- L12 TaRh₃: r2SCAN+SOC volume 14.5 A^3/atom; vs measured: volume = 14.38 Å³/atom (diffraction)
- Ti₄ZnC₂S in P6̄m2: SevenNet-0 (machine-learned potential) C44 64.39 GPa, Hill-averaged Poisson ratio 0.273, polycrystalline P-wave velocity 6.637 km/s, transverse acoustic velocity v_T in polycrystalline form 3.709 km/s, Debye temperature from elastic constants 519.1 K
- Li₂PdAl in F4̄3m, on the lattice of Li2PdIn: LDA density of states within about 0.2 eV of the Fermi energy 0.395 states/eV per atom, average Fermi velocity 8.084 10⁵ m/s
- VPd in P2/m: HSE06 (remark: doubtful: the cells may differ in a second way, such as a distortion that only some of them made, so their differences needn't come from the stated change) density of states within about 0.4 eV of the Fermi energy 0.657 states/eV per atom, Γ-point frequency of the computational cell's topmost phonon branch 255.5 1/cm
- bismuth sulfide chloride in P2₁/m: HSE06+D3 mean bond length between the Cl site and its 3 nearest neighbours 2.966 Å
- BaCd₂F₆ in Immm: PBEsol (remark: doubtful) harmonic mean of the directional hole effective masses 5.198 m_0
- Ni₃As₂O₈ in P1̄: r2SCAN+rVV10 largest local magnetic moment (spin contribution) 1.693 Bohr magnetons
- Ag₃NbS₃Se in R3m: rMS-RPBEl harmonic mean of the directional hole effective masses 0.757 m_0